Ba2Bi (space group I4/mmm, No. 139), +2% (001) biaxial strain
functional: RPBE
density of states within about 0.2 eV of the Fermi level: 0.542 states/eV per atom

TiN, +1.5% (001) biaxial strain
functional: DFT-LDA
volume: 9.3 Å³/atom
experiment: unstrained TiN (Fm-3m): volume = 9.49 Å³/atom (diffraction)

rock-salt CdSe, NaCl-type starting structure
functional: r2SCAN+D3(BJ)
volume: 22.5 Å³/atom
experiment: CdSe (P63mc): volume = 28.05 Å³/atom (diffraction)

ErMn3Ni4O12 (space group Im-3)
functional: PBE+U
volume: 10.0 Å³/atom

Eu2Co4Si3Ge (space group P4mm, No. 99)
functional: PBE+U
net magnetic moment: 1.42 μB/atom

InAlO3 (space group R3c, No. 161), +3% (0001) biaxial strain
functional: DFT (PBE)
volume: 11.0 Å³/atom

CdHgSTe (space group P3m1), +1% uniaxial strain along [0001]
functional: SevenNet-0+D3(BJ) (machine-learned potential)
remark: without LO-TO splitting
highest zone-center phonon frequency: 246 cm-1

bridgmanite (MgSiO3)
functional: MACE-MPA-0 (machine-learned potential)
volume: 8.4 Å³/atom
experiment: volume = 8.13 Å³/atom (diffraction)